PET-OMat-S (machine-learned potential) gives Co2NiSi6 (space group I4/mmm) (-1% biaxial strain in the (001) plane) an energy difference ΔE with respect to the unstrained lattice of 1.472 meV atom⁻¹ and a mean in-plane stress σ_∥ (positive = tensile) of -1.840 GPa.
PBE+D3(BJ) predicts that indium monosulfide (space group No. 187) has an enthalpy of formation of -0.60 eV per atom. Experiment gives InS (Pnnm) a formation enthalpy of -138 kJ/mol, or -0.715 eV/atom.
DFT-PBEsol predicts that ordered Sn0.125Si0.875C (space group No. 6) (applied [010]–[100] shear of +4.5%) has a reciprocal of the direction-averaged inverse hole effective mass of 0.701 m₀, an energy difference ΔE with respect to the unstrained lattice of 11.51 meV atom⁻¹ and a shearing stress (τ) of 7.457 GPa.
rVV10 predicts that ordered PbS0.5Se0.5 (space group No. 38) has a reciprocal of the direction-averaged inverse hole effective mass of 0.228 m₀.
rev-vdW-DF2 gives scandium oxide (space group No. 167) (uniaxial [1-100] strain of -1%) a volume of 11.7 Å³/atom. When unstrained Sc2O3 (Ia-3) is measured, the volume is 11.89 Å³/atom (296 K, diffraction).
MACE-MPA-0 (machine-learned potential) gives CsCl-type LiPd an arithmetic mean of the Voigt and Reuss shear moduli of 31.13 GPa, a modulus of elasticity (Hill average) of 79.90 GPa, an elastic tensor component C11 of 84.38 GPa, an elastic tensor component C12 of 50.02 GPa, an elastic tensor component C44 of 46.31 GPa and a Poisson's ratio ν_H in the Hill approximation of 0.283.
PBE+D3(BJ) gives Mo3S7SeV (space group No. 8) (applied [001]–[010] shear of +3.38%) (remark: doubtful) a near-Fermi-level density of states (DOS, window half-width ≈ 0.4 eV) of 0.258 states/eV per atom.
DFT-PBE predicts that AlCoCu2 (space group No. 160) has a product of resistivity and electron mean free path, averaged over directions of 11.57 10⁻¹⁶ Ω m², a product of resistivity and electron mean free path in the ab plane of 11.30 10⁻¹⁶ Ω m² and a ρλ product along [001] of 12.14 10⁻¹⁶ Ω m².
DFT-PBE gives ordered W0.5Mo0.5N (space group No. 164) (biaxial ε_∥ = +2.4%, (10-10) plane) a volume of 10.5 Å³/atom.
DFT (LDA) gives Ni3Pt (space group No. 65) a near-Fermi-level density of states (DOS, window half-width ≈ 0.2 eV) of 1.678 states/eV per atom, an average electron speed at the Fermi level of 2.318 10⁵ m/s, a spin polarisation of the electronic states near the Fermi level of -59.00 % and a highest spin magnetic moment among all atomic sites of 0.701 μ_B.
DFT-PBEsol gives Ba3ZrSn2O9 (space group P-3m1) a theoretical smallest direct gap of 2.586 eV.
DFT (LDA) gives Bi2CdSi (space group No. 156) a theoretical energy band gap of 0.00 eV.